Computed values

compound, symmetry, case, expt., method, remark, result
orthorhombic Al2CuNi, "Cmme, #67", -, -, r²SCAN, -, density of states within about 0.2 eV of the Fermi level 0.294 states/eV per atom
rhombohedral NbSc2KO6, "R3, #146", -, -, MACE-MPA-0 (machine-learned potential), -, bulk modulus 110 GPa
C4N5S3, P-1, at 1.5 GPa, -, r²SCAN+D3(BJ), -, density of states within about 0.4 eV of the Fermi level 0.166 states/eV per atom
rhombohedral V2Sr3O8, "R-3m, #166", -, volume 14.10 Å³/atom (diffraction), MACE-MPA-0 (machine-learned potential), -, volume 14.7 Å³ per atom
rhombohedral MoMgN2, "R-3m, #166", cell parameters taken from MgTiN2, -, r²SCAN, -, elastic Debye temperature 776.6 K
Y4RuNi3, I4/mmm, I4/mmm order with 42% unlike pairs, -, HSE, -, theoretical band gap 0.00 eV
HgPb2SnS4, Cmmm, -, -, GGA-PBEsol, -, formation energy -0.38 eV per atom
orthorhombic Ni3Co3V2, "Pmmm, #47", -, -, PBEsol+DMFT, -, largest lasting moment of a d shell in the paramagnet 0.248 μB; largest instantaneous moment of a d shell 1.879 μB; mass enhancement of the quasiparticles 1.560
monoclinic PdTe5, "C2/m, #12", -, -, TM, -, density of states within about 0.2 eV of the Fermi level 0.229 states/eV per atom
orthorhombic IrWO4, "Cmmm, #65", -, -, r²SCAN, -, volume 11.1 Å³ per atom
tetragonal Ca2Sr2P2Se, "I4/mmm, #139", at p = 1 GPa, -, GGA-PBEsol, -, theoretical smallest direct gap 0.607 eV
monoclinic SiO2, "Cc, #9", sheared by +3% between the [010] and [001] axes, -, HSE, -, mean distance to the nearest neighbour 1.606 Å; shortest distance from Si to its first shell of neighbours 1.602 Å; longest distance from Si to its first shell of neighbours 1.611 Å
C15 PbAu2, -, -1% biaxial strain parallel to (001), "unstrained PbAu2 (Fd-3m): band gap 0 eV (a metal, no gap)", r²SCAN, -, theoretical band gap 0.00 eV
rhombohedral CuCPS, "R3m, #160", "ordered, space group R3m, 40% unlike pairs", -, GGA-PBEsol, -, volume 19.2 Å³ per atom
ε-Fe3Ge, -, -, volume 12.21 Å³/atom (diffraction), LDA, -, volume 10.8 Å³ per atom
delafossite CuLaO2, "R-3m, #166", -3% biaxial strain parallel to (11-20), -, HSE, doubtful, hole mass (harmonic mean over directions) 2.167 m_e
Ti4FeAl2O, P-3m1, -, -, LDA, -, density of states within about 0.2 eV of the Fermi level 0.680 states/eV per atom; largest spin moment on one atom 0.006 μB
hexagonal Co5Cr, "P-62m, #189", -, -, r²SCAN, doubtful, density 8.743 g/cm³; mean distance to the nearest neighbour 2.463 Å; lattice constant a 4.363 Å; lattice constant c 3.994 Å; mean distance from the Co site to its 12 nearest neighbours 2.492 Å
TaNb2W5, Cmmm, -, -, PET-MAD-S 1.6 (machine-learned potential), -, shear modulus (Hill average) 83.02 GPa; Young's modulus (Hill average) 217.1 GPa; highest zone-centre vibration of the computed cell 232.6 cm⁻¹; energy relative to the I4/mmm order -3.459 meV/atom; Poisson's ratio (Hill average) 0.308; longitudinal speed of sound in a polycrystal 4.323 km/s
orthorhombic H4CrO2I2, "Pmna, #53", at p = 2.5 GPa, -, r²SCAN+rVV10, -, lattice constant a 8.362 Å; lattice constant b 4.079 Å; lattice constant c 7.967 Å; density 4.178 g/cm³; mean distance to the nearest neighbour 1.420 Å; mean distance from the Cr site to its 2 nearest neighbours 2.006 Å
tetragonal CrBO4, "I-4, #82", -, -, BLYP, -, volume 13.8 Å³ per atom
orthorhombic La2MgBaO5, "Immm, #71", -, -, DD-r²SCANH, -, theoretical band gap 4.75 eV
ZrPtAl, P-62m, -3% uniaxial strain along [1-100], -, CHGNet 0.3.0 (machine-learned potential), -, "energy relative to the unstrained cell 2.218 meV/atom; uniaxial stress, positive in tension -1.308 GPa"
cubic ZrHfPb2O6, "Fm-3m, #225", cell parameters taken from Pb2HfTiO6, -, LDA, -, hole mass (harmonic mean over directions) 0.403 m_e